Computed values

Task: estimate the r²SCAN result for Cu₆TaNbS₈ in #115.
Answer: formation energy from the elements -0.72 eV per atom

Task: estimate the r2SCAN, from the Fermi surface result for Th4B2C5 in C2/m.
Answer: ⟨ωp⟩ 1.61 eV

Q: What does HSE06 give for ThRu₂P₂ in #62 (temperature: 300)?
A: The lattice thermal cond. κ_latt ∥ c (T = 300 K, HSE06, Boltzmann eq.) is 8.96 W/(m·K).

Q: What does HSE06 give for Mg₂NiNb₂O₈ in #15 (temperature: 300) (remark: without scattering by spins)?
A: The κL along the highest-κL direction (BTE, HSE06, 300 K) is 6.51 W/(m·K), the κL,avg (300 K, isotopically pure, BTE, HSE06) is 5.36 W/(m·K), the lattice thermal conductivity along the a axis at room temperature from the Boltzmann transport equation with HSE06 is 4.71 W/(m·K), the b-axis lattice thermal conductivity at room temperature (HSE06, phonon BTE) is 4.97 W/(m·K) and the lattice thermal cond. κ_latt ∥ c (T = 300 K, HSE06, Boltzmann eq.) is 6.34 W/(m·K).

Q: What does r²SCAN give for the (011) surface of Hf3SnC in Cmcm?
A: The surface energy is 1.83 J/m2.

Task: estimate the r²SCAN result for Mg₂Ti₅C₃ in #166.
Answer: intrinsic resistivity at 300 K 19.7 μΩ cm

Q: What does HSE06 give for magnesium nitride chloride in #166?
A: The calculated bandgap is 3.65 eV.

Task: estimate the r2SCANh result for Cu2HgSiSeS3 in Pmn21.
Answer: electronic dielectric constant 7.40, lowest optical phonon frequency at Γ 32 cm⁻¹ and highest optical phonon frequency for q → 0 including the nonanalytic term 536 cm⁻¹

Task: estimate the r2SCAN, of the electrons alone, at long wavelengths result for Mg₂CdZn₂Te₅ in #119.
Answer: birefringence Δn 0.039 and real part of the refractive index 2.544

Task: estimate the r2SCAN+rVV10 result for bismuth dioxide in #15.
Answer: volumetric mass density 9.54 g cm⁻³, energy above the lowest-energy combination of other phases -13 meV atom⁻¹ and cohesive energy (E_coh) 3.92 eV per atom

Task: estimate the HSE06 result for Mg5CdO6 in C2/m.
Answer: calculated bandgap 4.55 eV

Task: estimate the r2SCAN+rVV10 result for the (110) surface of Zr2RhCu in Fm-3m.
Answer: surface energy 1.75 J/m2

Task: estimate the r²SCAN result for Dy₂Rh₁₂As₇ in #147.
Answer: volumetric mass density 10.50 g cm⁻³, energy above the lowest-energy combination of other phases 9 meV atom⁻¹ and density of states at the Fermi energy 0.67 per eV per atom

Q: What does r²SCAN give for the (001) surface of DyCu₄Zn₂ in #139?
A: The surface energy is 1.58 J/m2.

Q: What does r²SCAN give for BaLaCuS₃ in #62?
A: The mean atomic volume is 23.8 Å^3/atom.

Q: What does r²SCAN give for Ti₂NbBi in #123?
A: The vF is 3.83 10⁵ m/s, the a-axis plasma frequency is 3.44 eV, the unscreened plasma frequency along b is 3.44 eV and the ωp,c is 4.60 eV.

Q: What does the bands' velocities (r2SCAN, with PBEsol's spin-orbit correction) give for ThAuAl₂ in #63 (spin-orbit: if heavy)?
A: The unscreened free-carrier plasma energy (r2SCAN meta-GGA, any SOC correction included) is 3.18 eV.

When LiGaO2 (Pna21) is measured, the volume is 10.75 Å³/atom (diffraction).
Task: estimate the HSE06 result for α-lithium gallate.
Answer: mean atomic volume 8.8 Å^3/atom

Q: What does r2SCAN+rVV10 give for SrAl2O4 in C2?
A: The εs is 10.1.

Task: estimate the Boltzmann equation in r2SCAN+rVV10 result for In₅SnSb₃Te in #1 (remark: without scattering by electrons).
Answer: κL,max/κL,min at room temperature (r2SCAN, BTE) 1.03, κ_lat along the lowest-conductivity axis (T = 300 K, BTE, r²SCAN) 5.59 W/(m·K) and Tr(κL)/3 at room temperature from DFT (r2SCAN) and the Boltzmann transport equation 5.69 W/(m·K)

Q: What does Boltzmann equation in the hybrid HSE06 give for NaCa₃RuO₆ in #167?
A: The fractional contribution of the wave-like channel to κph at room temperature (BTE, HSE06 force constants) is 12.40 % and the mode-averaged phonon linewidth normalized by frequency at room temperature with the HSE06 hybrid functional is 2.3 %.

Task: estimate the r²SCAN result for SrLa₅In₆ in #71.
Answer: formation energy from the elements -0.62 eV per atom

Task: estimate the r2SCAN+rVV10 result for BiSc₄Te₃ in #194 (non-spin-polarized).
Answer: mean atomic volume 25.8 Å^3/atom

Q: What does r²SCAN give for Y4CN in C2/m?
A: The bulk modulus K is 76 GPa.

Task: estimate the r2SCAN+rVV10 result for NaErTi₂O₆ in #26.
Answer: εs 48.6

Task: estimate the r²SCAN result for ScNi₆Ge₄ in #166.
Answer: mean atomic volume 12.7 Å^3/atom

Q: What does r²SCAN give for OsSbSe in #14?
A: The r2SCAN-BTE κl ∥ a at room temperature is 21.68 W/(m·K), the r2SCAN lattice thermal conductivity κL in the b direction at room temperature from the phonon Boltzmann equation is 19.32 W/(m·K), the κL along c at room temperature (r2SCAN-BTE) is 21.35 W/(m·K), the cutoff MFP giving half of the total lattice thermal conductivity at room temperature by the BTE with the r2SCAN meta-GGA is 84.9 nm, the isotropic average of the lattice thermal conductivity tensor at room temperature without isotopic disorder (phonon Boltzmann equation, r2SCAN meta-GGA) is 21.93 W/(m·K) and the Γ_4ph/Γ_total of heat-carrying phonons at room temperature (r2SCAN, BTE) is 2.3 %.

Task: estimate the PBEsol result for L12 Ni₃Ge.
Answer: resistivity–MFP product 27.6 10⁻¹⁶ Ω m², ρ0λ along the optimal transport axis 27.6 10⁻¹⁶ Ω m², ρ × λ (worst-case axis) 27.6 10⁻¹⁶ Ω m² and degree of current spin polarization (negative when minority-spin dominated) 0.00 %

Task: estimate the PET-OMAD, anharmonic (SCPH), static frequency at 300 K, on a structure that the potential relaxed and DFT didn't result for Zr₃Ag₄Zn₂ in #66 (temperature: 300).
Answer: static frequency of the lowest Γ-point optical phonon at room temperature from SCPH with a machine-learned potential 63 cm⁻¹

Task: estimate the r2SCANh result for Ag2InGaO4 in P-3m1.
Answer: formation energy from the elements -1.29 eV per atom

Task: estimate the r²SCAN result for the (130) surface of SrAg₄Cd in #65.
Answer: surface energy 0.81 J/m2

Q: What does r²SCAN give for K₂SbO₂(PO₄) in #62 (remark: without LO-TO splitting)?
A: The highest Γ-point phonon frequency is 1212 cm⁻¹.